Calculated properties

r2SCAN+D3(BJ) gives ReCl$_{2}$Br$_{2}$ (No. 71) a cell length a of 6.689 angstrom, a cell parameter along the b axis of 7.989 angstrom and a unit-cell parameter c of 9.317 angstrom.
GGA-PBEsol predicts that UPtGa (No. 189) has a cell length a of 6.898 angstrom and a unit-cell parameter c of 4.090 angstrom. Measurements on it find a = 7.057 Å (Fe2P type).
r²SCAN predicts that Ca$_{2}$N$_{2}$I (No. 15) has a cell length a of 15.00 angstrom, a cell parameter along the b axis of 4.092 angstrom, a unit-cell parameter c of 6.687 angstrom, a volumetric mass density of 3.883 g/cm^3, an average distance from each atom to its closest neighbor of 2.075 angstrom and a β (conventional cell) of 101.5 °.
r²SCAN predicts that Mg$_\text{In}$ in In$_{2}$Ga$_{2}$PAs$_{3}$ (No. 35) (1/8 substitution) has a cell length a of 8.174 angstrom, a cell parameter along the b axis of 8.214 angstrom, a unit-cell parameter c of 5.887 angstrom, an average bond length at the dopant site (4 nearest neighbors) of 2.553 angstrom and a change in cell volume per atom of -0.546 %.
r²SCAN gives Rh2O3(II)-type In$_{2}$O$_{3}$ a cell length a of 7.991 angstrom, a cell parameter along the b axis of 5.527 angstrom, a unit-cell parameter c of 5.621 angstrom, a volumetric mass density of 7.427 g/cm^3, an average distance from each atom to its closest neighbor of 2.146 angstrom and a separation of the closest pair of atoms of 2.139 angstrom. When it is measured, a = 7.929, b = 5.482, c = 5.59 Å (powder, on the paper's own axes). When In2O3 (bcc, Ia-3) is measured, the density is 7.18 g/cm³.
GGA-PBEsol gives Li$_{3}$PSe$_{4}$ (No. 31) a cell length a of 8.126 angstrom, a cell parameter along the b axis of 6.856 angstrom, a unit-cell parameter c of 6.491 angstrom, a volumetric mass density of 3.377 g/cm^3, an average distance from each atom to its closest neighbor of 2.320 angstrom and a mean nearest-neighbour distance of Se of 2.215 angstrom.
r²SCAN gives Ni$_{5}$AgIn$_{9}$ (No. 157) a cell length a of 7.670 angstrom and a unit-cell parameter c of 5.386 angstrom.
r²SCAN gives Ni$_\text{Cu}$ in L12 Pd$_{3}$Cu (1/8 substitution) a cell length a of 3.834 angstrom, an average bond length at the dopant site (12 nearest neighbors) of 2.702 angstrom and a change in cell volume per atom of -0.275 %.
r²SCAN predicts that Hf3Ti2N5 (I4/mmm) has a cell length a of 3.128 angstrom and a unit-cell parameter c of 22.26 angstrom.
r²SCAN predicts that Ag$_{2}$CoAlS$_{4}$ (No. 5) has a cell length a of 7.989 angstrom, a cell parameter along the b axis of 10.35 angstrom, a unit-cell parameter c of 5.647 angstrom, a volumetric mass density of 4.322 g/cm^3, an average distance from each atom to its closest neighbor of 2.315 angstrom and an average distance from Co to its 4 nearest neighbors of 2.243 angstrom.
r²SCAN gives Sr6Zn5Al (Cmmm) a cell length a of 5.485 angstrom, a cell parameter along the b axis of 16.50 angstrom, a unit-cell parameter c of 7.870 angstrom, a volumetric mass density of 4.100 g/cm^3, an average distance from each atom to its closest neighbor of 3.333 angstrom and a separation of the closest pair of atoms of 3.292 angstrom.
r²SCAN predicts that AgSn$_{4}$Se$_{5}$ (No. 87) has a cell length a of 9.356 angstrom, a unit-cell parameter c of 5.850 angstrom, a volumetric mass density of 6.340 g/cm^3, an average distance from each atom to its closest neighbor of 2.924 angstrom and a separation of the closest pair of atoms of 2.924 angstrom.
r²SCAN predicts that Sc$_{6}$SbS$_{4}$ (No. 11) has a cell length a of 3.766 angstrom, a cell parameter along the b axis of 18.68 angstrom and a unit-cell parameter c of 6.342 angstrom.
r²SCAN gives I$_\text{Po}$ in FrYPo$_{2}$ (No. 194) (doped with 6.25% iodine) a cell length a of 4.639 angstrom, a unit-cell parameter c of 18.53 angstrom, an average bond length at the dopant site (3 nearest neighbors) of 3.296 angstrom and a change in cell volume per atom of -0.579 %.
rVV10 predicts that Ta$_\text{Nb}$ (site 1 of 2) in NbSe$_{2}$ (No. 194) (1/12 substitution) has a cell length a of 3.515 angstrom, a unit-cell parameter c of 25.27 angstrom, an average bond length at the dopant site (6 nearest neighbors) of 2.629 angstrom and a change in cell volume per atom of 0.160 %.
r²SCAN predicts that Zn2SeTe (Pmm2) has a cell length a of 4.170 angstrom, a cell parameter along the b axis of 12.54 angstrom and a unit-cell parameter c of 5.863 angstrom.